DFT results

Formula	Space group	System	Functional	Remark	Result	observed
Al2SeS	Pmn21	-1% uniaxial strain along [001]	PBE	-	static permittivity 9.2	-
lead hafnium titanium oxide (Pb2HfTiO6)	Pmm2	under biaxial strain of +1.6% in the (001) plane, other dimensions fixed	r²SCANh	doubtful: the k-points may have missed a band edge, or a crossing of bands	calculated smallest direct gap 3.506 eV	-
palladium nickel germanide (PdNi3Ge4)	Pm	+3% strain applied along the [010] axis	PBE	-	volume 14.6 Å³/atom	-
intermetallic RuPtAgAl	F-43m	-	AM05	-	volume 14.5 Å³/atom	-
PtPdGeSi	Pm	-3.6% strain applied along the [001] axis	r2SCAN	-	density of states within about 0.4 eV of the Fermi level 0.257 states/eV per atom; energy relative to the unstrained cell 11.94 meV/atom; uniaxial stress, positive in tension -6.788 GPa	-
SnSi5C6	C2	ε_biax = +0.8% in the (100) plane	r2SCAN	-	hole mass (harmonic mean over directions) 0.484 m_e; energy relative to the unstrained cell 2.224 meV/atom; mean in-plane stress, positive in tension 4.073 GPa	-
Co4Na4PAs3	Pmm2	-	LDA	-	density of states within about 0.4 eV of the Fermi level 0.697 states/eV per atom	-
intermetallic Ni2Cu3	C2/m	ε_biax = -1.5% in the (001) plane	PET-OMAD-S (machine-learned potential)	-	volume 10.7 Å³/atom	-
indium aluminum phosphide (In2AlP3)	I-4m2	-	GFN1-xTB (tight binding)	-	elastic constant C44 35.67 GPa	-
barium calcium lead selenide (BaCa2PbSe)	P4/mmm	-	WC	-	energy of formation -0.99 eV/atom	-
Pt10Zn3Sn3	Amm2	-	SevenNet-0 (machine-learned potential)	without LO-TO splitting	top optical phonon 177 cm-1	-
cadmium oxide (CdO)	Fm-3m	-	PBE	without LO-TO splitting	top optical phonon 235 cm-1	highest zone-centre phonon 262 cm⁻¹ (rocksalt, infrared measurements)
VO2F	P4/mmm	-	CHGNet 0.3.0 (machine-learned potential)	-	volume 13.1 Å³/atom	-
cadmium lead sulfide (CdPbS2)	Pmmn	lattice fixed to that of MgPbS2	LDA	-	calculated smallest direct gap 1.244 eV	-
barium titanium ruthenium oxide (Ba2TiRuO6)	P4/mmm	-	HSE06	-	net moment 0.20 μB/atom	-
TiHfLaNaO6	F-43m	-	r2SCAN	-	calculated band gap 2.91 eV	-